Task: estimate the PBEsol+DMFT result for titanium indium oxide (Ti6In2O) (Fm-3m, #225).
Answer: largest lasting moment of a d shell in the paramagnet 0.199 μB and largest instantaneous moment of a d shell 1.665 μB

Task: estimate the DFT-r2SCAN result for tantalum monoboride (TaB) (Fm-3m, #225).
Answer: bulk modulus 264 GPa
Experimentally, TaB (Cmcm) has a bulk modulus of 302 GPa (compression measurement).

Task: estimate the TASK result for Nb3Si5C8 (P3m1, #156) (at 6 GPa).
Answer: density of states within about 0.4 eV of the Fermi level 0.302 states/eV per atom

Q: What does DFT-HSE06 give for tungsten platinum gallium sulfide (W4PtGaS8) (F-43m, #216)?
A: The lowest optical phonon at the zone centre (negative if imaginary) is 73.45 cm⁻¹.

Q: What does DFT-PBEsol give for K3BiAs6Se12 (P-3, #147) (uniaxially strained by +1% along [1-100])?
A: The volume is 27.9 Å³ per atom.

Task: estimate the CHGNet 0.3.0+D3(BJ) (machine-learned potential) result for Sr3GeO (Pnma) (-0.75% biaxial strain in the (001) plane).
Answer: energy relative to the unstrained cell 0.442 meV/atom and mean in-plane stress, positive in tension -0.386 GPa

Task: estimate the DFT (LDA) result for LiZrIrSi (F-43m).
Answer: bulk modulus 189 GPa

Q: What does DFT-HSE06 give for nickel gold antimonide (NiAuSb4) (P4/mmm, #123) (remark: doubtful: it includes the strain energy of another functional's geometry)?
A: The formation energy is 0.03 eV per atom.

Q: What does optB88-vdW give for Na2Zn2AsP (P-4m2, #115)?
A: The elastic constant C44 is 11.98 GPa, the Poisson's ratio (Hill average) is 0.332, the longitudinal speed of sound in a polycrystal is 4.616 km/s, the transverse speed of sound in a polycrystal is 2.317 km/s and the elastic Debye temperature is 284.9 K.

Task: estimate the mTASK result for BeCdSi2As4 (I-4, #82).
Answer: hole mass (harmonic mean over directions) 0.251 m_e

Task: estimate the PET-MAD-S 1.6 (machine-learned potential) result for intermetallic IrPt5 (C2/m, #12) (at 4 GPa).
Answer: volume 14.9 Å³ per atom

Task: estimate the rSCAN result for intermetallic Co3Mo2Al (P4/mmm, #123) (same cell size and shape as Ti3Mo2Al).
Answer: density of states within about 0.2 eV of the Fermi level 0.530 states/eV per atom, spin polarisation near the Fermi level 44.56 % and largest spin moment on one atom 1.901 μB

Task: estimate the DFT-r2SCAN result for intermetallic Ru3Co2Al5 (R-3m, #166) (at 3 GPa).
Answer: change in volume -1.372 %

Task: estimate the DFT-HSE06 result for lead thiosilicate (Pb2SiS4) (P2_1/m, #11).
Answer: theoretical smallest direct gap 2.601 eV

Task: estimate the Hartree-Fock result for Zn2Hg2Se3S (Pm, #6).
Answer: onset of strong absorption (10 per μm) 7.558 eV, reflectance at 589 nm 11.05 %, refractive index at 589 nm 1.996, extinction coefficient at 589 nm 0.000, refractive index at 193 nm 2.304 and extinction coefficient at 193 nm 0.000

Task: estimate the r²SCAN+rVV10 result for Pb2SbTe2Se (Pm, #6).
Answer: formation energy -0.20 eV per atom

Task: estimate the BEEF-vdW result for YScAlIn3Te6 (C2, #5) (C2 configuration, 53% heteroatomic pairs) (remark: doubtful: it includes the strain energy of another functional's geometry).
Answer: energy relative to the C2 order with 40% unlike pairs 61.65 meV/atom

Task: estimate the TASK result for CrIBr2 (C2) (spins alternating (001) planes).
Answer: theoretical band gap 1.44 eV

Task: estimate the DFT-PBEsol result for intermetallic AgRh2CoAl4 (R-3m, #166).
Answer: volume 13.4 Å³ per atom

Task: estimate the DFT-r2SCAN result for lithium rhenium chloride (Li2ReCl6) (P-31m, #162) (remark: not the ground state).
Answer: largest spin moment on one atom 2.071 μB

Q: What does DFT-PBEsol give for antiperovskite Yb3AlC (Pm-3m) (on the lattice of Yb3InC) (remark: doubtful: two programs disagree under PBEsol)?
A: The density of states within about 0.2 eV of the Fermi level is 1.583 states/eV per atom.

Task: estimate the DFT-HSE06 result for strontium lanthanum ruthenium oxide (SrLa2RuO6) (R-3, #148).
Answer: theoretical band gap 2.18 eV

Task: estimate the MGGAC result for strontium iron iridium germanide (Sr2FeIr4Ge3) (P-4m2, #115) (uniaxially strained by +1.5% along [110]).
Answer: theoretical band gap 0.00 eV

Q: What does PET-MAD-S 1.6 (machine-learned potential) give for In6IrTeSe (P-62c, #190)?
A: The elastic constant C11 is 40.72 GPa, the elastic constant C12 is 92.03 GPa, the elastic constant C13 is 38.84 GPa, the elastic constant C33 is 77.53 GPa and the elastic constant C44 is 13.38 GPa.